Calculated properties

CdMg3Te4 (P-43m), uniaxial strain ε = -1% along [111] by PBEsol => lowest optical phonon at the zone centre (negative if imaginary) 38.89 cm⁻¹, mean lattice thermal conductivity at 300 K 5.255 W/(m K), lattice thermal conductivity across the c axis at 300 K 5.299 W/(m K), lattice thermal conductivity along the c axis at 300 K 5.169 W/(m K), mean lattice thermal conductivity at 300 K with a single isotope of each element 5.354 W/(m K)
Ca2RhCuN (P4/mmm) by r2SCAN => resistivity times mean free path, ρλ (along c) 6.661 10⁻¹⁶ Ω m²
RhKCs2H6 (Fm-3m) by PBEsol => shear modulus (Hill average) 13.07 GPa, Young's modulus (Hill average) 33.15 GPa, elastic constant C11 37.29 GPa, elastic constant C12 17.08 GPa, elastic constant C44 15.53 GPa
PtScF6 (P-1) by optB88-vdW => density of states within about 0.2 eV of the Fermi level 0.525 states/eV per atom
M-type TaLuO4 (C2/c), -1.6% biaxial strain parallel to (001) by HSE06 => calculated band gap 5.6 eV
Ni2Ge3O8 (C2/m) by PBEsol => volume 10 Å³ per atom
TiMoCu (P4/nmm), +1.5% biaxial strain in the (100) plane by AM05 => calculated band gap 0.0 eV
SnCuZr (P6_3mc), +1% biaxial strain parallel to (0001) by r2SCAN => strain normal to the (0001) plane -0.853 %
Sb2O3 (P2_1/c), -3.6% biaxial strain parallel to (010) by evGW0@r²SCAN => calculated smallest direct gap 3.692 eV [measured: unstrained Sb2O3 (Pccn): band gap 3.32 eV (powder, UV-Vis diffuse reflectance)]
CoScC2 (P4/nmm) by optB88-vdW => density of states within about 0.2 eV of the Fermi level 0.173 states/eV per atom
GaIn2Y2N5 (R-3m) by TASK => mean electron mass 0.19 electron masses
B19 AuTi martensite by r2SCAN => longest distance from Ti to its first shell of neighbours 2.961 Å
hexagonal La2O3 by HSE06 => calculated band gap 5.3 eV [measured: band gap 5.4 eV (single crystal, optical absorption edge)]
ZnAuAg2Ba (I4mm) by r2SCAN => resistivity times mean free path, ρλ (along c) 15.91 10⁻¹⁶ Ω m²
Li6SbAs (P4/nmm), periodic 2/2 multilayer by PBEsol (remark: doubtful) => mean electron mass 0.39 electron masses
AlIn4As4Sb (R3m) by r2SCAN (remark: without LO-TO splitting) => top optical phonon 354 cm⁻¹
Ni4PtMn (Cmmm), uniaxial strain ε = +1.5% along [100] by r²SCAN+rVV10 => density of states within about 0.2 eV of the Fermi level 0.724 states/eV per atom, spin polarisation near the Fermi level -50.09 %, largest spin moment on one atom 3.812 μB
MgCd3Zn2Se6 (P3m1), +2.4% biaxial strain in the (11-20) plane, other dimensions held by DD-r²SCANH => calculated smallest direct gap 2.070 eV
CaSr2Sb2 (Cmc2_1) by PET-OMat-S (machine-learned potential) => lowest optical phonon at the zone centre (negative if imaginary) 55.02 cm⁻¹, mean lattice thermal conductivity at 300 K 0.898 W/(m K), mean lattice thermal conductivity at 300 K with a single isotope of each element 0.902 W/(m K)
Rh3Hf2Y (P4/mmm) by HSE06 => density of states within about 0.2 eV of the Fermi level 0.415 states/eV per atom
Cd4HgSe5 (R3m), at 8 GPa by Stillinger-Weber (force field) => lowest optical phonon at the zone centre (negative if imaginary) 35.80 cm⁻¹
BaClBr (P4/nmm) by HSE06 => calculated band gap 5.8 eV
InB4N5 (Imm2) by SevenNet-0 (machine-learned potential) => lowest optical phonon at the zone centre (negative if imaginary) 124.4 cm⁻¹
MgZn2S3 (Pmn21) by HSE06 => calculated band gap 3.6 eV
ZnHgCdSe3 (Imm2) by r2SCAN => mean electron mass 0.06 electron masses
ZrHfN (Cmmm) by PET-OMAD-S (machine-learned potential) => volume 15 Å³ per atom
InSc2MgN (P4/mmm) by MACE-MPA-0 (machine-learned potential) (remark: without LO-TO splitting) => top optical phonon 301 cm⁻¹
SnAgBr3 (P1) by LDA => calculated band gap 2.1 eV
Y5N4 (R-3m) by r²SCAN+D3(BJ) => volume 17 Å³ per atom
BaSrV2O7 (C2) by PET-MAD-S 1.6 (machine-learned potential) => highest zone-centre vibration of the computed cell 892.6 cm⁻¹
MgCdSe2 (Cm), at 1 GPa by r2SCAN => volume 27 Å³ per atom
Sn3ScC3N (Pm) by B1WC => calculated band gap 2.4 eV